Simulation summary

According to MACE-MPA-0 (machine-learned potential), Ti2RuCN2 (space group Imm2, orthorhombic) has a V/N of 9.3 Å³ per atom.
According to PBE+D3(BJ), BiSbSeTe2 (space group P2/m, monoclinic) has a V/N of 30.6 Å³ per atom.
At the DFT (r2SCAN) level, MgAl5 (space group C2/m) shows a V/N of 16.9 Å³ per atom.
According to DFT (r2SCAN), Li3PSeS3 (space group Cm, monoclinic) has a V/N of 20.4 Å³ per atom.
At the PET-OMat-S (machine-learned potential) level, Zr3Ga2 (space group P4/mbm, tetragonal) shows a V/N of 20.1 Å³ per atom. When it is measured, the volume is 19.94 Å³/atom (diffraction).
According to DFT (r2SCAN), PdNi6AgIn4 (space group Pmm2) has a V/N of 16.4 Å³ per atom.
According to DFT (PBEsol), Ge5S2Te3 (space group Cm) has a V/N of 23.3 Å³ per atom.
According to Tersoff (force field), SiGe7 (space group P-43m) has a V/N of 22.3 Å³ per atom.
According to SevenNet-0 (machine-learned potential), MgZnO2 (space group R-3m) has a V/N of 9.9 Å³ per atom.
According to CHGNet 0.3.0 (machine-learned potential), Sn4C3Ge (space group P3m1) has a V/N of 19.1 Å³ per atom.
According to PET-OMat-S (machine-learned potential), Na3I2Br (space group P-6m2, hexagonal) has a V/N of 32.7 Å³ per atom.
At the MACE-MPA-0+D3(BJ) (machine-learned potential) level, In2AlGaZn2O8 (space group R3m) shows a V/N of 11.7 Å³ per atom.
At the DFT (PBE) level, ordered Ga0.5Al0.5Sb0.75As0.25 (space group R3m, rhombohedral) shows a V/N of 28.5 Å³ per atom.
According to DFT (r2SCAN), BaAlSi (space group P-6m2, hexagonal) has a V/N of 27.8 Å³ per atom.
At the DFT (r2SCAN) level, Pt6GeGa2 (space group P-6, hexagonal) shows a V/N of 15.4 Å³ per atom.
According to DFT (PBEsol), CuInHfO4 (space group Imma, orthorhombic) (remark: doubtful: a reported test of magnetic order or of stability may not show what is said of it) has a V/N of 12.0 Å³ per atom.